Simulation summary

compound	space group	system	method	remark	result	lab value
YLuSi₂O₇	#5	neutral oxygen self-interstitial (Oᵢ), supercell of 33 atoms	PBE0	-	theoretical largest eigenvalue gap in the neighborhood of the Fermi level 7.317 eV; theoretical E_LUMO − E_HOMO 7.317 eV	-
γ-Ca₃P₂O₈	-	silicon atom occupying a phosphorus lattice site (Si_P), doped with 25% silicon	PBEsol	-	theoretical largest eigenvalue gap in the neighborhood of the Fermi level 5.394 eV; theoretical E_LUMO − E_HOMO 0.000 eV	-
Cs2LiInCl4	P4mm	Te substituting for Cl (next to 1 Li), 1 in 16	r²SCAN0	doubtful	theoretical largest eigenvalue gap in the neighborhood of the Fermi level 2.292 eV	-
CdZn₃S₃Se	#8	with +1.6% equibiaxial strain parallel to (001) in the ordered crystal's frame	PBE	-	theoretical largest eigenvalue gap in the neighborhood of the Fermi level 1.423 eV; theoretical E_LUMO − E_HOMO 1.423 eV	-
ordered Mg₀.₅Zn₀.₅Cl₂	#115	selenium atom occupying a chlorine lattice site (Se_Cl) (next to 2 Zn), doped with 6.25% selenium	LDA	-	theoretical largest eigenvalue gap in the neighborhood of the Fermi level 2.736 eV; theoretical E_LUMO − E_HOMO 0.382 eV	-
ZnSiN₂	#156	neutral vacancy on the zinc sublattice (V_Zn), -0.75% biaxial strain in the (0001) plane of the ordered structure, 36-atom supercell	PBEsol	-	theoretical largest eigenvalue gap in the neighborhood of the Fermi level 0.940 eV; theoretical E_LUMO − E_HOMO 0.000 eV	-
Sc₂O₃	#167	arsenic atom occupying an oxygen lattice site (As_O), 1 of 24 replaced	r²SCANh	doubtful	theoretical largest eigenvalue gap in the neighborhood of the Fermi level 1.739 eV	undoped Sc2O3 (Ia-3): band gap = 6.0 eV (approximate)
vacancy-ordered double perovskite Cs₂GeCl₆	-	-	PBEsol0	doubtful	theoretical largest eigenvalue gap in the neighborhood of the Fermi level 4.263 eV	-
MoSSe	#187	chlorine atom occupying a selenium lattice site (Cl_Se), 1 of 8 replaced	HSE03	-	theoretical largest eigenvalue gap in the neighborhood of the Fermi level 0.872 eV; theoretical E_LUMO − E_HOMO 0.000 eV; total spin magnetic moment of the cell 1 Bohr magnetons; maximum atom-resolved spin moment 0.190 Bohr magnetons	MoSSe (P3m1): band gap = 1.96 eV (film, 1 layer, 13 K, scanning tunnelling spectroscopy)
alpha-quartz SiO₂	-	-	HSE06@PBE	-	theoretical largest eigenvalue gap in the neighborhood of the Fermi level 7.544 eV; theoretical E_LUMO − E_HOMO 7.544 eV	band gap = 9.0 eV (quartz, approximate)
calcite-type AlBO3	R-3c	-	r2SCAN	-	theoretical largest eigenvalue gap in the neighborhood of the Fermi level 6.853 eV; theoretical E_LUMO − E_HOMO 6.853 eV	-
β-Si3N4	P63/m	-	PBE	-	theoretical largest eigenvalue gap in the neighborhood of the Fermi level 4.149 eV; theoretical E_LUMO − E_HOMO 4.149 eV	Si3N4 (amorphous): band gap = 5.0 eV (298 K)